First-principles data

Crystal  Symmetry  observed  Method  Computed band gap [eV]
CdHgSr  P$\bar{6}$m2  -  r2SCAN  0.00
ULa$_{2}$O$_{6}$  P$\bar{3}$m1  -  r2SCAN  1.80
TaRuIrSi  Cmc21  -  r2SCAN  0.00
Cu$_{3}$MgCa$_{2}$As$_{3}$  P6$_{3}$/mmc  -  HSE06  0.36
Rb2KScF6  I4/m  -  PBE  6.51
GaNi$_{3}$Hf$_{3}$Si$_{2}$  P$\bar{6}$2m  -  r2SCAN  0.00
Ac$_{2}$SrO$_{4}$  R3m  -  r2SCAN  3.80
CdCaSrP$_{2}$  P3m1  -  r2SCANh  1.70
Hg2Zn2OF6  Fd-3m  -  DD-r2SCANH with spin-orbit coupling  3.72
SnK$_{2}$As$_{2}$S$_{6}$  P$\bar{3}$  optical gap = 1.89 eV (at an unstated temperature, by diffuse reflectance, on a powder)  an optimally tuned hybrid with spin-orbit coupling  2.32
BiAsO$_{4}$  C2/c  -  HSE06  3.87
SnV$_{2}$Sb$_{3}$  Cmcm  -  r2SCAN  0.00